Computed values

Task: estimate the GGA-PBEsol result for Ca2 Ge1 O4 [P6_3mc, No. 186] (remark: without LO-TO splitting).
Answer: maximum zone-center phonon frequency (no LO-TO splitting) 936 1/cm

Task: estimate the HSE06@PBE result for Al2 As1 B2 N3 [Pmm2, No. 25] (at 8 GPa).
Answer: calculated lowest direct band-gap energy E_dir 0.911 eV

Task: estimate the PBEsol0 result for the gallium aluminum indium phosphide GaAlInP3 [Cm, No. 8] (remark: doubtful: it includes the strain energy of another functional's geometry).
Answer: energy relative to the P3m1 ordering with 33% unlike pairs -7.813 meV/atom

Task: estimate the MACE-MPA-0 (machine-learned potential) result for the lead ruthenium tantalum oxide Pb2RuTaO6 [Pmm2, No. 25].
Answer: atomic volume 13.6 Å³ per atom

Task: estimate the GGA-PBEsol result for the sodium cobalt zirconium fluoride NaCoZr2F11 [C2/m, No. 12] (-2% uniaxial strain along [010]).
Answer: maximum distance from F to its first-shell neighbors 2.506 Å and average transverse strain 0.332 %

Task: estimate the r²SCAN result for beta-tin Ge [I41/amd].
Answer: unit cell dimension a 5.129 Å, cell length c 2.835 Å, calculated density 6.470 g/cm³ and average nearest-neighbor distance ⟨d_NN⟩ 2.661 Å
Measurements on Ge (fcc, Fd-3m) find a density of 5.32 g/cm³ (293 K).

Q: What does GGA-PBE give for YScInN3 [P3m1] (-1.5% biaxial strain in the (0001) plane)?
A: The lowest optical phonon frequency at Γ (imaginary shown as negative) is 100.7 1/cm and the ε_∞ (isotropic average) is 9.296.

Task: estimate the GGA-PBEsol result for a sheet of CdHgBr4.
Answer: average electron effective mass 0.47 m0

Task: estimate the AM05 result for a two-dimensional structure of Ga1 Sb1 Se3.
Answer: workfunction 5.17 eV

Task: estimate the GGA-PBEsol result for Co2PtNi5 [P4/mmm].
Answer: density of states N(E) averaged over approximately E_F ± 0.2 eV 1.421 states/eV per atom, spin polarisation in the vicinity of the Fermi level -76.84 % and largest atomic spin magnetic moment 1.831 Bohr magnetons

Q: What does LDA give for intermetallic TiTa3Co8 [P3m1, No. 156] (+1.5% uniaxial strain along [0001])?
A: The calculated electronic band gap is 0.00 eV.

Q: What does Stillinger-Weber (force field) give for a two-dimensional structure of Mo1 S2 Se2 W1 (+3.2% biaxial strain in its plane)?
A: The lowest optical phonon frequency at Γ (imaginary shown as negative) is 73.09 1/cm.

Task: estimate the WC result for a two-dimensional structure of cadmium zinc chloride Cd2ZnCl6 (+1.2% biaxial strain in its plane).
Answer: electron affinity 3.80 eV

Task: estimate the revPBE+D3(BJ)-ATM result for rock-salt LaSb [Fm-3m] (+1.5% biaxial strain in the (001) plane).
Answer: lowest optical phonon frequency at Γ (imaginary shown as negative) 116.0 1/cm

Q: What does GGA-PBEsol give for the lithium zinc carbide LiZnC12 [P6/mmm, No. 191] (-0.8% biaxial strain in the (11-20) plane)?
A: The density of states N(E) averaged over approximately E_F ± 0.4 eV is 0.134 states/eV per atom.

Q: What does r²SCAN give for the potassium iron titanium fluoride KFeTi2F11 [C2/m, No. 12]?
A: The largest atomic spin magnetic moment is 3.780 Bohr magnetons.

Task: estimate the rSCAN result for Cd2SeTe [Amm2].
Answer: density of states N(E) averaged over approximately E_F ± 0.2 eV 0.104 states/eV per atom

Q: What does GGA-PBE give for intermetallic Fe2Co2PtNi [P4mm, No. 99] (remark: doubtful: the k-mesh, or the interpolation on it, may be too coarse)?
A: The density of states N(E) averaged over approximately E_F ± 0.2 eV is 0.738 states/eV per atom and the spin polarisation in the vicinity of the Fermi level is -53.83 %.

Task: estimate the PBE+D3(BJ) result for C5 Ge1 Si4 [I-4, No. 82] (on the lattice of SnSi4C5).
Answer: calculated lowest direct band-gap energy E_dir 2.081 eV

Task: estimate the GLLB-SC result for orthorhombic ZnSiN2 [Pna21] (-2% uniaxial strain along [001]).
Answer: hole conductivity effective mass (directional harmonic mean) 1.209 m0

Task: estimate the LAK result for B2 N1 P1 [R3m, No. 160].
Answer: average electron effective mass 0.42 m0

Task: estimate the rVV10 result for the tungsten molybdenum sulfide WMoS6 [Amm2, No. 38] (+1.5% biaxial strain in the (001) plane).
Answer: maximum distance from W to its first-shell neighbors 2.398 Å and strain perpendicular to the (001) plane -3.527 %

Task: estimate the optB88-vdW result for the hafnium platinum sulfide HfPtS4 [P2/m, No. 10] (+1.5% biaxial strain in the (100) plane) (remark: without LO-TO splitting).
Answer: maximum zone-center phonon frequency (no LO-TO splitting) 335 1/cm

Task: estimate the GGA-PBEsol result for the barium zirconium titanium oxide Ba2ZrTiO6 [Fm-3m, No. 225] (-1.2% uniaxial strain along [001]).
Answer: energy relative to the unstrained structure 1.772 meV/atom and σ_uniaxial (tensile > 0) -3.442 GPa

Task: estimate the HSE06@PBE result for hexagonal YAlO3 [P6_3/mmc, No. 194] (-0.8% uniaxial strain along [1-100]).
Answer: calculated electronic band gap 5.43 eV

Q: What does SevenNet-l3i5 (machine-learned potential) give for the lead titanium tin oxide Pb2TiSnO6 [I4mm, No. 107] (+1% uniaxial strain along [100])?
A: The atomic volume is 13.5 Å³ per atom.

Task: estimate the GW (G0W0@PBEsol) result for the gallium aluminum nitride Ga3AlN4 [P3m1, No. 156] (+1% biaxial strain in the (0001) plane).
Answer: calculated electronic band gap 3.70 eV
In the lab, Ga3AlN4 (alloy, P63mc) shows a band gap of 3.95 eV (film, 106 nm, 300 K, spectroscopic ellipsometry).

Q: What does r²SCAN give for the zirconium silicide ZrSi [Cmmm, No. 65]?
A: The atomic volume is 18.3 Å³ per atom.
Experimentally, ZrSi (Cmcm) has a volume of 17.49 Å³/atom (diffraction).

Task: estimate the GGA-PBE result for MoCoSi [F-43m].
Answer: net magnetization 0.25 μ_B/atom

Task: estimate the PET-MAD-S 1.6 (machine-learned potential) result for the cadmium tin sulfide CdSn3S4 [R-3m, No. 166].
Answer: lowest optical phonon frequency at Γ (imaginary shown as negative) 22.11 1/cm

Q: What does GGA-PBEsol give for a sheet of SnSiS2Se2 (+6% biaxial strain in its plane)?
A: The energy relative to the unstrained structure is 73.48 meV/atom and the mean in-plane 2D stress (positive = tensile) is 4.707 N/m.

Q: What does BLYP give for the lanthanum bismuth aluminum oxide La2BiAlO6 [I4/m, No. 87] (remark: doubtful: it includes the strain energy of another functional's geometry)?
A: The ΔE_f is -2.72 eV/atom.